CoTi3Hf3SeS (space group No. 174) | TM | DOS near E_F (about ±0.2 eV) 0.608 states/eV per atom
TaFeBa2O6 (space group No. 123), biaxially strained by -1.6% in the (001) plane | GAM (remark: not the ground state) | net magnetization 0.5 μB per atom
SnAuPt7 (space group No. 44) | MACE-MPA-0 (machine-learned potential) | bulk modulus B 204 GPa
BaAg2HfTeS2Se (space group P1) | B3LYP | calculated lowest direct bandgap 2.910 eV
Pt3Pd2Co4Fe (space group No. 25), under 10 GPa | DFT (PBEsol) | longest Fe–neighbour distance in the first coordination sphere 2.657 Å | volume strain ε_V -3.823 %
LiIn2BiSe2 (space group I-4m2) | HSE06 hybrid DFT | ΔH_f -0.6 eV/atom
ZnS (space group No. 186), under 5 GPa | HSE06 hybrid DFT | calculated lowest direct bandgap 3.683 eV [experimental value: ZnS (zincblende, F-43m) at ambient pressure: band gap = 3.66 eV (300 K, direct)]
Ni2Mo3Ru3 (space group No. 99) | r2SCAN meta-GGA | second-order elastic constant C33 397.5 GPa | second-order elastic constant C44 155.5 GPa | Hill-averaged Poisson ratio 0.297 | polycrystalline longitudinal elastic wave velocity v_l 6.359 km/s | speed of sound (shear waves, polycrystal) 3.418 km/s | Debye temperature from elastic constants 476.3 K
CsInCuSe2 (space group Cmme) | LDA+SOC | average volume per atom 28 Å³ per atom
Pt5Ru (space group No. 12), under 16 GPa | HSE06 hybrid DFT | average volume per atom 14 Å³ per atom
Au3Li2Er (space group No. 123) | SevenNet-l3i5 (machine-learned potential) (remark: not the ground state) | lowest optical-branch frequency at the BZ center (negative for an imaginary mode) 44.82 1/cm
K2NiF4-type RuSr2O4 | r2SCAN meta-GGA | average volume per atom 14 Å³ per atom [experimental value: volume = 13.56 Å³/atom (diffraction)]
AlZnAgSc (space group No. 216) | DFT-LDA | DOS near E_F (about ±0.2 eV) 0.297 states/eV per atom | average Fermi velocity 7.929 10⁵ m/s
Al2Hf6C (space group No. 225) | DFT (PBEsol) | average volume per atom 19 Å³ per atom
Sc2CuAgO4 (space group C2/m), at 3 GPa | DFT (PBEsol) (remark: doubtful) | electron band mass 0.67 mₑ
MoWSi4 (space group P4/nmm) | MACE-MPA-0 (machine-learned potential) (remark: without LO-TO splitting) | highest Γ-point phonon frequency 402 1/cm